Simulation summary

Measurements on Bi2MoO6 (Pca21) find a band gap of 2.68 eV (powder, UV-visible absorption edge). HSE06 gives γ-Bi2MoO6 a theoretical VBM–CBM gap of 3.10 eV.